FeAsO$_{4}$ (space group Imma, No. 74) by r²SCAN+U => formation energy per atom -1.5 eV per atom; vs lab value: FeAsO4 (P21/c): formation enthalpy -1.553 eV/atom (298.15 K, calorimetry)
MgZn$_{2}$In (space group Amm2, No. 38) by r2SCAN => formation energy per atom 0.0 eV per atom
C$_{12}$H$_{14}$Cl$_{2}$O$_{5}$S (space group P$\bar{1}$, No. 2) by r²SCAN+rVV10 => formation energy per atom -0.4 eV per atom
Ba$_{4}$HfNb$_{9}$O$_{18}$ (space group P4/mmm, No. 123) by r2SCAN => formation energy per atom -2.9 eV per atom
CsCdAsO$_{4}$ (space group R$\bar{3}$, No. 148) by r2SCAN => formation energy per atom -1.6 eV per atom
ZrInAl (space group I4$_{1}$/amd, No. 141) by r2SCAN => formation energy per atom -0.5 eV per atom
Rb4LiNp3O12 (space group Im-3m) by r2SCAN => formation energy per atom -2.7 eV per atom
Ba$_{5}$In$_{2}$Bi$_{6}$ (space group Pbam, No. 55) by r²SCAN+rVV10 => formation energy per atom -0.9 eV per atom
triclinic Cs3TmF6 (space group P-1) by r2SCAN => formation energy per atom -3.6 eV per atom
Zr$_{5}$Co (space group Cm, No. 8) by r2SCAN => formation energy per atom 0.0 eV per atom
CsBeTiTe$_{3}$ (space group P2$_{1}$/m, No. 11) by r²SCAN+rVV10 => formation energy per atom -0.9 eV per atom
Au$_{5}$AlSn (space group C2/c, No. 15) by r2SCAN => formation energy per atom -0.1 eV per atom
ScNbZn$_{6}$ (space group P4/mmm, No. 123) by r2SCAN => formation energy per atom -0.2 eV per atom
MgPd$_{2}$Sb (space group P4/mmm, No. 123) by r2SCAN => formation energy per atom -0.6 eV per atom
TiTaNi$_{3}$ (space group C2/m, No. 12) by r2SCAN => formation energy per atom -0.3 eV per atom
K$_{2}$PtPu$_{3}$O$_{12}$ (space group P1, No. 1) by r2SCAN => formation energy per atom -2.2 eV per atom